First-principles data

Crystal, Space group, System, Functional, Remark, Result, measured
Pt1 S2 Sn1 Te2, P3m1, "Ga at the Sn position (Ga_Sn), x_Ga = 11.1%", rev-vdW-DF2, -, average DOS within approximately ±0.4 eV of the Fermi level 0.262 states/eV per atom, -
(110)-oriented Cd1 Cu2 S2 Se2 Si1 surface, Fmm2, thickness t = 11.1 Å, BEEF-vdW, doubtful: it includes the strain energy of another functional's geometry, surface energy γ 0.6 J m-2, -
(10-10)-oriented Al3 Rh1 Ru2 surface, P-3m1, thickness t = 7.3 Å, hybrid DFT (HSE06), -, average DOS within approximately ±0.2 eV of the Fermi level 0.324 states/eV per atom, -
silicon carbide (SiC), P3m1, "S at the C position (S_C) (site 2 of 5), substituted fraction x = 1/20", hybrid DFT (HSE06), "doubtful: the cell, or its vacuum, may be too small for this result", calculated maximum bandgap in the neighbourhood of the Fermi energy 0.845 eV; calculated E_gap (HOMO-LUMO) 0.845 eV, "undoped SiC (6H, P63mc): band gap 3.02 eV (0 K, indirect)"
Bi1 Ge2 Hf1 O8, -, "(100)-oriented film, around 10 angstroms thick, outermost oxygen swapped out for sulfur", hybrid DFT (HSE06), doubtful, average DOS within approximately ±0.2 eV of the Fermi level 0.213 states/eV per atom, -
Bi1 Ni2 S1, Pmma, "two-dimensional structure, 1 layer thick", rev-vdW-DF2, -, cleavage energy 0.5 J m-2, -
In2Ga2AsSb3, Amm2, -, SCAN+rVV10, -, E_f -0.1 eV atom⁻¹, -
ordered WS1.4Se0.6, Cm, "two-dimensional structure, 2L", PET-OMat-S+D3(BJ) (machine-learned potential), -, cleavage energy 0.5 J m-2, -
6H-BaFeO3, -, "Rh at the Fe position (Rh_Fe) (site 1 of 2), substituted fraction x = 1/6", DFT (LDA), doubtful: it includes the strain energy of another functional's geometry, ΔE_sub 2.3 eV, -
Al2 Ga2 In1 Sb5, Imm2, -, DFT (r2SCAN), -, calculated band gap Eg 0.7 eV, -
KAsSeO6, P312, -, DFT-PBEsol, -, volume per atom 14 Å3/atom, -
Co1 Fe4 Ni2 Pd1, I4mm, -, PET-OMat-S (machine-learned potential), -, minimum optical phonon frequency ω_min at the Γ point (imaginary modes negative) 122.3 cm⁻¹, -
hexagonal gallium(II) telluride, -, -, DD-RSH-CAM, -, calculated maximum bandgap in the neighbourhood of the Fermi energy 1.043 eV; calculated E_gap (HOMO-LUMO) 1.043 eV, "GaTe (P63/mmc): smallest direct gap 1.45 eV (film, optical transmission)"
hexagonal zirconium monophosphide, -, "Sc at the Zr position (Sc_Zr), x_Sc = 25%", DFT (LDA), -, average DOS within approximately ±0.4 eV of the Fermi level 0.340 states/eV per atom, -
(100)-oriented As3 Ta1 W1 surface, C2/m, thickness t = 22.1 Å, HSE12s, -, calculated band gap Eg 0.0 eV, -
Cs2 F4 O2 Te1, C2/m, "neutral O-site vacancy (V_O), 36-atom simulation cell, with respect to the elemental phases", hybrid DFT (HSE06), doubtful: it includes the strain energy of another functional's geometry, formation enthalpy 0.6 eV, -
Mg1 S4 Ta2, Pnnm, -, DFT (r2SCAN), -, E_f -1.4 eV atom⁻¹, -
(100)-oriented Mg1 Sc1 Y1 surface, P4/nmm, thickness t = 8.4 Å, PET-MAD-S 1.6 (machine-learned potential), -, surface energy γ 1.1 J m-2, -
(11-20)-oriented Cd1 Se1 Te4 Zn4 surface, R3m, thickness t = 4.3 Å, hybrid DFT (HSE06), -, average nearest-neighbor distance 2.545 Å; slab thickness between the outermost nuclei 3.049 Å; shortest interatomic contact 2.388 Å, -
Hg1 S1 Sn1, P-1, "neutral S interstitial (S_i), 36-atom simulation cell, with respect to the elemental phases", PET-OMAD-S (machine-learned potential), -, formation enthalpy 0.1 eV, -
(11-20)-oriented Ba1 Cd1 O1 S1 surface, P63mc, thickness t = 10.4 Å, HISS, doubtful: it includes the strain energy of another functional's geometry, surface energy γ 0.6 J m-2, -
Cu1 Ga2 Mn1 Rh2 Ti2, P-4m2, "neutral Cu-site vacancy (V_Cu), calculated in a cell of 32 atoms", hybrid DFT (HSE06), -, average DOS within approximately ±0.4 eV of the Fermi level 0.255 states/eV per atom, -
(0001)-oriented Bi3 O1 Se3 surface, P63/m, thickness t = 12.1 Å, r2SCAN+rVV10, -, vacuum work function 3.9 eV, -
Pd2 Sc3 Zn1, -, "(110)-oriented film, roughly 9 angstroms thick", DFT-PBEsol, -, lattice constant a 4.656 Å; b-axis length 9.720 Å; average nearest-neighbor distance 2.736 Å; geometric thickness (center to center of the outermost atoms) 7.075 Å, -
ZrTi5Ga2C2, Amm2, -, SevenNet-l3i5 (machine-learned potential), -, volume per atom 15 Å3/atom, -
c-zirconium(IV) nitride, I-43d, "Fe at the Zr position (Fe_Zr), substituted fraction x = 1/12", DD-RSH-CAM, "doubtful: the moment doesn't fit the electron count, so bands are partly filled on this k-mesh", calculated maximum bandgap in the neighbourhood of the Fermi energy 1.065 eV; calculated E_gap (HOMO-LUMO) 0.000 eV; total magnetization of the cell 4.75 μ_B; maximum atom-resolved spin moment 4.130 μ_B, "undoped Zr3N4 (cubic (c-Zr3N4), I-43d): band gap 1.6 eV"
MgHg2Zn2Te5, Imm2, -, DFT (r2SCAN), -, volume per atom 32 Å3/atom, -
As6 Mg4 Nb1 Sb1, Cm, -, DFT (r2SCAN), -, density ρ 3.903 g/cc; average nearest-neighbor distance 2.537 Å; lattice constant a 7.394 Å; b-axis length 12.60 Å; unit-cell edge length c 6.952 Å; lattice angle β of the conventional cell 90.89 °, -
Br6 Li2 Pd1, P-31m, "two-dimensional structure, 2L", HSE06+D3, -, IP 7.8 eV, -
In1 Ir2 Mg1, P4/mmm, "neutral In-site vacancy (V_In), 32-atom simulation cell, with respect to the elemental phases", hybrid DFT (HSE06), doubtful: it includes the strain energy of another functional's geometry, formation enthalpy 4.6 eV, -
Al1 Cu1 Se4 Zn2, Pm, -, DFT (r2SCAN), -, volume per atom 22 Å3/atom, -
(100)-oriented Fe1 Pd3 surface, I4/mmm, thickness t = 7.7 Å, hybrid DFT (HSE06), -, average DOS within approximately ±0.2 eV of the Fermi level 0.301 states/eV per atom; spin polarisation in the vicinity of the Fermi level -25.16 %; maximum atom-resolved spin moment 3.709 μ_B, -